## LiTaB3 (space group #191), nonmagnetic calculation
DFT-r2SCAN results
mean atomic volume: 10 Å³/atom

## Sn(TeO3)2 (space group #205), neutral O vacancy (V_O)
DFT-r2SCAN results
change in total cell magnetization due to one vacancy: 0.00 μB

## AcSiSe3 (space group P21/c)
G₀W₀@r2SCAN results
one-shot GW band gap: 3.72 eV

## NaBa3SiS3 (space group #50)
DFT-r2SCAN results
net magnetic moment μ: 0.0 μB/atom

## B3S3Cl3(21-30) (space group #176)
r2SCAN+rVV10 results
E_surf: 0.1 J/m^2

## LaAg2Cd8Tl(100) (space group #141), slab: large
DFT-r2SCAN results
DFT-r2SCAN adsorption energy of atomic hydrogen: 0.01 eV
energy of adsorption of CO (r²SCAN meta-GGA): -0.73 eV
E_ads(H) − E_ads(CO) (r²SCAN): 0.74 eV

## ordered Sn0.5Ge0.5Te (space group #26)
DFT-HSE06 results
calculated minimum direct energy gap: 0.84 eV

## Sr3In2O5Cl2 (space group #36)
r2SCAN+rVV10 results
shear modulus of elasticity: 37 GPa
Young's modulus of elasticity: 97 GPa

## LiMgNiSb (space group #216)
DFT-HSE06 results
crystal density: 5.73 g cm⁻³
ΔE vs. competing phases: 83 meV per atom

## PbMg2O4 (space group #91)
DFT-r2SCAN results
incompressibility: 130 GPa

## Ba2AlNbO6 (space group #225)
DFT-HSE06 results
calculated minimum direct energy gap: 4.49 eV
calculated band gap including spin-orbit coupling: 4.46 eV

## half-Heusler LiZnAs
G₀W₀@r2SCAN (with r2SCAN's spin-orbit coupling added) results
smallest direct bandgap in single-shot GW (G₀W₀) with spin–orbit effects: 1.62 eV
calculated Eg,dir − Eg (G0W0+SOC): 0.00 eV

## GdY2Sc2ZrO12 (space group #8)
DFT-HSE06 results
calculated minimum direct energy gap: 5.09 eV

## Ni4RuBe4Te (space group #129)
DFT-r2SCAN results
formation energy: -0.3 eV per atom

## SrSc2O4 (space group #227)
DFT-r2SCAN results
formation energy: -3.6 eV per atom

## Hg2ZnO3 (space group Cmc21)
DFT-r2SCAN results
net magnetic moment μ: 0.0 μB/atom

## La5Nd3O12 (space group I212121), (111) surface
DFT-r2SCAN results
E_surf: 0.8 J/m^2

## Bi2CuO4 (space group P4/ncc)
r2SCAN+U results
mean atomic volume: 15 Å³/atom
lab value: volume = 15.03 Å³/atom (290 K, diffraction)

## 1T-CrTe2 (space group #164)
r2SCAN+D4 results
incompressibility: 37 GPa

## LuCl2 (space group #194)
r2SCAN+D4 results
formation energy: -2.2 eV per atom

## ordered Ba0.25Sr0.75O (space group #221)
DFT-HSE06 results
calculated minimum direct energy gap: 3.93 eV
calculated band gap including spin-orbit coupling: 3.81 eV

## ErP5O14(001) (space group #62)
DFT-r2SCAN results
H2O adsorption energy (ΔE_ads) at a cationic metal or metalloid center: -1.24 eV
NH3 adsorption energy (ΔE_ads) at a cationic metal or metalloid center: -1.48 eV
H2O adsorption energy minus NH3 adsorption energy on a metal/metalloid cation: 0.23 eV

## ordered K0.5Li0.5DyMo2O8 (space group #15)
r2SCAN+rVV10 results
shear modulus of elasticity: 33 GPa
Young's modulus of elasticity: 84 GPa

## SnV2I6(0001) (space group #162)
r2SCAN+rVV10 results
IP: 4.6 eV

## NaSbSe2 (space group Fd-3m), (210) surface
DFT-r2SCAN results
remark: perhaps lowered by a distortion
E_surf: 0.2 J/m^2

## Ni(IO3)2 (space group Pa-3)
r2SCAN+U results
maximum on-site magnetic moment: 1.71 μB
net magnetization: 0.00 T
FM stabilisation energy against the most favourable competing order: -1 meV per magnetic atom

## BaLuGaO2Se2 (space group #14)
r2SCAN+rVV10 results
calculated band gap: 2.8 eV

## K5Na13Ba9O18 (space group #157)
r2SCAN+rVV10 results
formation energy: -1.9 eV per atom

## CsMgAs (space group P4/nmm)
DFT-r2SCAN results
shear modulus of elasticity: 17 GPa
Young's modulus of elasticity: 40 GPa

## YAu3Zn2 (space group #164)
DFT-r2SCAN results
mean atomic volume: 19 Å³/atom

## AlGeTe (space group #164)
r2SCAN+D4 results
crystal density: 4.45 g cm⁻³
ΔE vs. competing phases: -35 meV per atom

## ZnN4H8Cl2 (space group C2/m)
r2SCAN+rVV10 results
incompressibility: 33 GPa